Simulation summary

* PdTe2 [P-3m1]: GGA-PBEsol single-crystal elastic constant C13 48.34 GPa, single-crystal elastic constant C33 82.90 GPa, single-crystal elastic constant C44 32.56 GPa, Poisson's ratio (Voigt–Reuss–Hill average) 0.306, polycrystalline longitudinal sound velocity 3.634 km s⁻¹, transverse elastic wave velocity in the polycrystal 1.920 km s⁻¹
* alpha-Mg: GGA-PBEsol single-crystal elastic constant C13 23.26 GPa, single-crystal elastic constant C33 69.74 GPa, single-crystal elastic constant C44 19.80 GPa, Poisson's ratio (Voigt–Reuss–Hill average) 0.281, polycrystalline longitudinal sound velocity 5.969 km s⁻¹, transverse elastic wave velocity in the polycrystal 3.293 km s⁻¹ [experimental value: C13 = 21.7 GPa (single crystal, 298 K, adiabatic, ultrasonic pulse), C33 = 61.7 GPa (hcp, single crystal, 298 K), C44 = 16.8 GPa (hexagonal, single crystal), Poisson's ratio = 0.291, longitudinal speed of sound = 5.8 km/s, transverse speed of sound = 3.1 km/s (293 K)]
* AlB2-type B2Ta [P6/mmm]: r²SCAN single-crystal elastic constant C13 212.1 GPa, single-crystal elastic constant C33 461.9 GPa, single-crystal elastic constant C44 228.8 GPa, direction-averaged Drude plasma frequency 9.348 eV, unscreened plasma energy in the basal plane 9.206 eV, intraband plasma energy for polarisation parallel to the c axis 9.625 eV
* TiTaGe2 [P4/mmm]: GGA-PBEsol single-crystal elastic constant C13 42.57 GPa, single-crystal elastic constant C33 351.5 GPa, single-crystal elastic constant C44 22.89 GPa, direction-averaged Drude plasma frequency 4.319 eV, unscreened plasma energy in the basal plane 4.229 eV, intraband plasma energy for polarisation parallel to the c axis 4.492 eV
* Al2PSb [P-4m2], uniaxial [001] strain of +0.75%: GGA-PBEsol single-crystal elastic constant C13 49.24 GPa, single-crystal elastic constant C33 101.6 GPa, single-crystal elastic constant C44 44.83 GPa, E(ε) − E(0) 0.289 meV/atom, σ (uniaxial, tension positive) 0.511 GPa, Poisson's ratio (Voigt–Reuss–Hill average) 0.271
* NiAs-type ScTe: GGA-PBEsol single-crystal elastic constant C13 63.91 GPa, single-crystal elastic constant C33 114.6 GPa, single-crystal elastic constant C44 68.99 GPa, direction-averaged Drude plasma frequency 3.232 eV, unscreened plasma energy in the basal plane 2.959 eV, intraband plasma energy for polarisation parallel to the c axis 3.718 eV
* InAlP2 (indium aluminum phosphide) [P3m1]: GGA-PBEsol single-crystal elastic constant C13 40.67 GPa, single-crystal elastic constant C33 153.0 GPa, single-crystal elastic constant C44 30.14 GPa, Poisson's ratio (Voigt–Reuss–Hill average) 0.289, Vickers hardness (empirical model) 5.589 GPa, polycrystalline longitudinal sound velocity 5.803 km s⁻¹
* CHfNTi [P4/mmm]: GGA-PBEsol single-crystal elastic constant C13 107.2 GPa, single-crystal elastic constant C33 569.1 GPa, single-crystal elastic constant C44 173.6 GPa, Poisson's ratio (Voigt–Reuss–Hill average) 0.206, polycrystalline longitudinal sound velocity 7.487 km s⁻¹, transverse elastic wave velocity in the polycrystal 4.557 km s⁻¹ [experimental value: CHfNTi (alloy, Fm-3m): Poisson's ratio = 0.21 (sound velocity)]
* intermetallic Ti2CuAl [P4/mmm]: r²SCAN single-crystal elastic constant C13 112.2 GPa, single-crystal elastic constant C33 175.2 GPa, single-crystal elastic constant C44 102.6 GPa, direction-averaged Drude plasma frequency 3.709 eV, unscreened plasma energy in the basal plane 3.990 eV, intraband plasma energy for polarisation parallel to the c axis 3.070 eV
* NbIrCo2 [P4/mmm]: GGA-PBEsol single-crystal elastic constant C13 198.3 GPa, single-crystal elastic constant C33 432.0 GPa, single-crystal elastic constant C44 200.8 GPa, Poisson's ratio (Voigt–Reuss–Hill average) 0.266, polycrystalline longitudinal sound velocity 6.163 km s⁻¹, transverse elastic wave velocity in the polycrystal 3.482 km s⁻¹
* BCZr2 [P-3m1]: r²SCAN single-crystal elastic constant C13 148.1 GPa, single-crystal elastic constant C33 283.9 GPa, single-crystal elastic constant C44 163.8 GPa, direction-averaged Drude plasma frequency 4.935 eV, unscreened plasma energy in the basal plane 3.871 eV, intraband plasma energy for polarisation parallel to the c axis 6.565 eV
* ZrMoC2 (zirconium molybdenum carbide) [P-6m2]: GGA-PBEsol single-crystal elastic constant C13 163.1 GPa, single-crystal elastic constant C33 590.5 GPa, single-crystal elastic constant C44 116.3 GPa, Poisson's ratio (Voigt–Reuss–Hill average) 0.285, polycrystalline longitudinal sound velocity 7.905 km s⁻¹, transverse elastic wave velocity in the polycrystal 4.336 km s⁻¹